Calculated properties

[SCAN] CdSc₂S₄ (I-4): electron band mass = 1.38 m₀
[MACE-MPA-0 (machine-learned potential)] RuNiSi4 (P4/mmm) (remark: doubtful: it relaxed to a cell whose proportions differ from the given one's by over 8%): heat of formation = -0.37 eV/atom
[r²SCAN+rVV10] PtPdSi2 (Pmn21), +2.4% uniaxial strain along [100]: density of states within about 0.2 eV of the Fermi energy = 0.209 states/eV per atom
[PET-MAD-S 1.6 (machine-learned potential)] ordered Sn₀.₂₅Si₀.₇₅ (P3m1), constrained to the GeSi₃ lattice: G_H = 38.41 GPa, Hill Young's modulus E_H = 104.1 GPa, elastic tensor component C11 = 172.9 GPa, elastic tensor component C12 = 97.51 GPa, elastic tensor component C13 = 77.75 GPa, elastic tensor component C33 = 231.1 GPa
[PBE] ordered CdS₀.₆Se₀.₄ (Cm), (001) biaxial strain, ε = +1.5%: cell length a = 14.37 Å, unit cell dimension b = 4.330 Å, cell length c = 10.42 Å, density = 4.884 g cm⁻³, average nearest-neighbour interatomic distance = 2.598 Å, shortest Cd–X distance (X in the first shell) = 2.577 Å
[SevenNet-l3i5 (machine-learned potential)] Cu6AlGe (Pmm2), +2% biaxial strain in the (100) plane, other dimensions held: strain-induced change in total energy = 8.433 meV/atom, mean in-plane stress (negative in compression) = 5.078 GPa
[PBEsol] TiMo₃C₄ (C2/m), biaxially strained by +1% in the (001) plane, cell otherwise fixed: density of states within about 0.2 eV of the Fermi energy = 0.440 states/eV per atom, strain-induced change in total energy = 4.736 meV/atom, mean in-plane stress (negative in compression) = 7.841 GPa
[PBE] TiSnPt₂S₈ (C2/m), (001) biaxial strain, ε = +2.4%: electron band mass = 0.43 m₀
[PET-MAD-S 1.6 (machine-learned potential)] TaZn₂ (Fd-3m): softest optical mode frequency at q = 0 (negative if unstable) = 106.7 1/cm
[EAM (force field)] Fe₃CoPdNi₇ (Pmm2), (001) biaxial strain, ε = -0.75%: V/N = 11.5 A^3/atom
[HSE06@PBE] MgZnW2O8 (P2): calculated band gap = 4.86 eV
[HSE06@PBE] cubic BaSnO3 (Pm-3m): calculated E_g^dir = 2.983 eV [observed: smallest direct gap 3.5 eV (single crystal, onset of direct absorption, approximate, ellipsometry)]
[PBE] Sr₂Zr₂Ni₃O₈ (I4/mmm): density of states within about 0.4 eV of the Fermi energy = 0.512 states/eV per atom
[PBE] ordered Mg₀.₂₅Zn₀.₇₅O (P3m1), (0001) biaxial strain, ε = -0.5% (remark: without LO-TO splitting): highest Γ-point phonon frequency = 576 1/cm
[r²SCAN] Rb₂MnOF₄ (Cmcm): net magnetic moment μ = 0.00 μB/atom
[PW91] LaAlLu2O6 (Amm2) (remark: doubtful): m_h* (harmonic average over directions) = 2.574 m₀
[r²SCAN] ordered Cd₀.₅Zn₀.₅In₂O₄ (F-43m), external pressure of 20 GPa: cell length a = 8.780 Å, density = 7.507 g cm⁻³, average nearest-neighbour interatomic distance = 2.048 Å, mean distance between the indium site and the 6 closest atoms = 2.126 Å
[PBE] ordered Ba₀.₅Sr₀.₅TiO₃ (Fm-3m), shear strain of +4.5% between the [110] and [001] directions: electron band mass = 0.59 m₀
[rev-vdW-DF2] Pb₂Sc₂Se₅ (P-3m1) (remark: doubtful: the gap is so narrow that the bands may be inverted): electron band mass = 1.05 m₀
[WC] rock-salt MgSe (Fm-3m): heat of formation = -1.28 eV/atom [observed: formation enthalpy -272 kJ/mol, or -1.41 eV/atom (NaCl type (B1), 298 K)]
[PBE] Ni₆MoSi₆ (P6/mmm), (0001) biaxial strain, ε = +2.4%: lattice strain Δd/d_0 of the (0001) planes = -1.184 %
[LDA+SOC] ordered W₀.₅Mo₀.₅Te₂ (P-6m2), (0001) biaxial strain, ε = +1%: electron band mass = 0.47 m₀
[PBE] Li₂Ba₂Mg₂O₅ (P-3m1): cell length a = 3.465 Å, cell length c = 14.29 Å, density = 4.664 g cm⁻³, average nearest-neighbour interatomic distance = 2.280 Å
[PBE] ordered Sn₁.₅Ge₁.₅N₄ (C2): V/N = 13.4 A^3/atom
[PBEsol] ordered InP₀.₁₂₅As₀.₈₇₅ (I-42m), external pressure of 2 GPa: V/N = 27.0 A^3/atom
[PBEsol] ordered Sc₀.₅Al₀.₅N (P4/mmm), +1% [100] uniaxial strain (remark: without LO-TO splitting): highest Γ-point phonon frequency = 636 1/cm
[PBE] NbSiC2 (P3m1), -0.8% biaxial strain in the (0001) plane: V/N = 12.3 A^3/atom
[PET-MAD-S 1.6 (machine-learned potential)] Ti3Ta2NbC6 (P3m1), +0.8% biaxial strain in the (0001) plane: V/N = 10.8 A^3/atom
[HSE06] cubic GaSb, (111) biaxial strain, ε = -4.5%: calculated band gap = 0.45 eV [observed: unstrained GaSb (F-43m): band gap 0.67 eV]
[PBEsol] GeZrO₄ (R-3m) (remark: without LO-TO splitting): highest Γ-point phonon frequency = 563 1/cm [observed: GeZrO4 (I41/a): highest zone-centre phonon 802 cm⁻¹ (powder, Raman spectroscopy)]
[PBEsol+D3(BJ)] ordered InAs₀.₅Sb₀.₅ (P4mm), initialized in orthorhombic Pmm2 (remark: doubtful: it includes the strain energy of another functional's geometry): total energy with respect to the P4mm structure = 0.06 meV/atom
[rev-vdW-DF2] Ta₂NbWCo₁₂ (I4/mmm), (001) biaxial strain, ε = -0.8%: density of states within about 0.4 eV of the Fermi energy = 0.952 states/eV per atom